{"formula": "Hf3TiB4", "sg": "Cmmm", "xc": "GGA-PBEsol", "formation energy per atom [eV per atom]": -0.38}
{"formula": "Bi2WO6 (bismuth tungstate)", "sg": "Aea2", "case": "uniaxial strain ε = +0.8% along [001]", "xc": "SevenNet-0 (machine-learned potential)", "E_strain [meV per atom]": 0.342, "uniaxial stress (+ tensile, − compressive) [GPa]": 0.924}
{"formula": "AsSbSeTe2", "sg": "R3m", "xc": "LDA", "cell volume per atom [A^3/atom]": 26.7}
{"formula": "γ-Ge3N4", "sg": "Fd-3m", "xc": "GGA-PBE", "frequency of the lowest Γ-point optical mode (negative values denote imaginary frequencies) [cm-1]": 142.6, "direction-averaged optical dielectric constant": 7.079, "zero-frequency electronic refractive index (directional average)": 2.661, "signed birefringence (nε − nω)": 0.000, "experiment": "refractive index = 2.4 (Brillouin scattering combined with laser ultrasonics)"}